When tetragonal As2Na2OSc2 (space group #139) (+2.4% strain applied along the [001] axis) is calculated with DFT (r2SCAN), the average volume per atom is 20.3 Å3/atom. When orthorhombic Mo4Nb2W (space group #42) (+1.2% strain applied along the [010] axis) is calculated with DFT (PBEsol), the electronic density of states near the Fermi level (within about 0.2 eV) is 0.546 states/eV per atom, the strain energy Es is 1.694 meV/atom and the axial stress under uniaxial loading (tensile positive) is 2.985 GPa. We ran optB88-vdW on WPtGe (space group Pnma) (on the lattice of TiPtGe) and found that its calculated energy band gap is 0.00 eV. When orthorhombic Co4Cu4TaTi3 (space group #25) is calculated with MACE-MPA-0 (machine-learned potential) (remark: without LO-TO splitting), the maximum zone-center phonon frequency (no LO-TO splitting) is 283 cm-1. When orthorhombic Br2CSe4 (space group #33) (at p = 0.5 GPa) is calculated with MACE-MPA-0+D3(BJ) (machine-learned potential) (remark: doubtful: it relaxed to a cell whose proportions differ from the given one's by over 8%; without LO-TO splitting), the maximum zone-center phonon frequency (no LO-TO splitting) is 744 cm-1. We ran HISS on cubic perovskite barium zirconate and found that its calculated energy band gap is 5.50 eV. In the lab, BaZrO3 (Pm-3m) shows a band gap of 5.3 eV (cubic perovskite). We ran TM on tetragonal MgTiZn (space group #129) and found that its electronic density of states near the Fermi level (within about 0.2 eV) is 0.644 states/eV per atom. When monoclinic Ga5Ir2 (space group #15) (-3% strain applied along the [010] axis) is calculated with PET-MAD-S 1.6 (machine-learned potential), the average volume per atom is 16.1 Å3/atom. When trigonal ordered PtS0.2Se1.6Te0.2 (space group #156) (biaxial ε∥ = +1%, (0001) plane) is calculated with rev-vdW-DF2, the electronic density of states near the Fermi level (within about 0.4 eV) is 0.326 states/eV per atom, the strain energy Es is 2.243 meV/atom and the average in-plane stress (σxx + σyy)/2 (tensile > 0) is 1.681 GPa. We ran HSE06+D3(BJ) on tetragonal OS2Y2 (space group #129) and found that its calculated energy band gap is 0.53 eV. When cubic CuNi (space group #221) is calculated with DFT (PBEsol) (remark: doubtful: the cell is unstable against strain in DFT), the Voigt–Reuss–Hill shear modulus is 43.65 GPa, the Young's modulus (Voigt–Reuss–Hill average) is 121.8 GPa, the C11 is 195.6 GPa, the C12 is 192.6 GPa, the C44 is 138.3 GPa and the polycrystalline Poisson's ratio ν (Hill average) is 0.395. Experiment gives Cu0.5Ni0.5 (alloy, Fm-3m) a Young's modulus of 200 GPa (film, homogeneous annealed foil, (111) texture, in-plane, microtensile test). We ran DFT (PBEsol) on Y6ScGaN8 (space group P2/m) and found that its average volume per atom is 13.3 Å3/atom. We ran HSE06+D3 on rhombohedral C5N4 (space group #161) and found that its unit-cell edge length a is 8.991 Å, its length of lattice vector c is 11.59 Å, its calculated density is 1.425 g cm⁻³, its average nearest-neighbor distance is 1.185 Å, its d_min(N–first shell) is 1.147 Å and its longest N bond length in the first coordination shell is 1.148 Å. As measured, it has a = 9.062, c = 11.625 Å. When hexagonal Co5Pt (space group #189) is calculated with hybrid DFT (HSE06), the electronic density of states near the Fermi level (within about 0.2 eV) is 0.433 states/eV per atom, the spin polarisation near the Fermi level is -50.55 % and the highest spin magnetic moment among all atomic sites is 2.097 Bohr magnetons. When hexagonal CGaW2 (space group #194) (lattice parameters set to Cr2GaC values) is calculated with SevenNet-0 (machine-learned potential), the C44 is 152.3 GPa, the polycrystalline Poisson's ratio ν (Hill average) is 0.432, the polycrystalline P-wave velocity is 6.913 km s⁻¹, the S-wave velocity of the polycrystalline material is 2.397 km s⁻¹ and the Debye temperature ΘD from the average sound velocity is 362.7 K. We ran PET-OMat-S (machine-learned potential) on hexagonal N3NbTa2 (space group #174) and found that its formation enthalpy is -1.14 eV/atom. When monoclinic ordered In0.2Ga0.8Sb (space group #8) is calculated with hybrid DFT (HSE06), the calculated density is 5.528 g cm⁻³, the average nearest-neighbor distance is 2.674 Å, the unit-cell edge length a is 14.59 Å, the b-axis lattice constant is 4.399 Å, the length of lattice vector c is 10.78 Å and the lattice angle β of the conventional cell is 119.5 degrees. We ran SevenNet-l3i5 (machine-learned potential) on orthorhombic Co5Ga6V (space group #71) ((010) in-plane biaxial strain of +3%, no out-of-plane cell relaxation) and found that its strain energy Es is 22.90 meV/atom and its average in-plane stress (σxx + σyy)/2 (tensile > 0) is 9.180 GPa. We ran DFT (PBEsol) on tetragonal PdRuSi2 (space group #99) (lattice parameters set to NiPdSi2 values) and found that its electronic density of states near the Fermi level (within about 0.2 eV) is 0.596 states/eV per atom and its avg. Fermi velocity vF is 2.603 10⁵ m/s. We ran DFT (r2SCAN) on monoclinic Cs2PbS4Zn2 (space group #12) and found that its average volume per atom is 27.9 Å3/atom. We ran vdW-DF3-opt2 on Sr2Au6In (space group Fm-3m) (remark: doubtful: it includes the strain energy of another functional's geometry) and found that its formation enthalpy is -0.53 eV/atom. When orthorhombic NiPtRuTa (space group #47) is calculated with DFT (r2SCAN), the formation enthalpy is -0.49 eV/atom. When tetragonal AuRh2Y3 (space group #123) is calculated with HSEsol, the average volume per atom is 20.3 Å3/atom. We ran r²SCAN+D3(BJ)-ATM on vacancy-ordered double perovskite cesium titanium iodide (remark: doubtful) and found that its relative permittivity εr (electronic contribution, averaged over directions) is 4.912 and its isotropically averaged refractive index n(λ → ∞) is 2.216.